Calculations on a (1 1 4) slab of Pd₁₃Fe₃ (space group P4/mmm, tetragonal) with r²SCAN yield a vacuum work function of 4.97 eV. With DD-r2SCANH with spin-orbit coupling, we obtain for Sr-åkermanite (distrontium magnesium disilicate) a computed bandgap energy of 8.44 eV. In the lab, it shows an optical gap of 7.29 eV (powder, 10 K, host exciton peak in synchrotron VUV excitation spectrum). Calculations on Sc3Rh2In3 (space group P-62m) with r²SCAN yield a volumetric mass density of 7.20 g/cm³, an energy relative to the most stable decomposition products of 22 meV atom⁻¹, a cohesion energy of 4.53 eV atom⁻¹ and a DOS at the Fermi level of 0.56 per eV per atom. Calculations on Pt₂Ni (space group I4/mmm, tetragonal) with r²SCAN yield a minimum anti-site pair energy of 0.46 eV.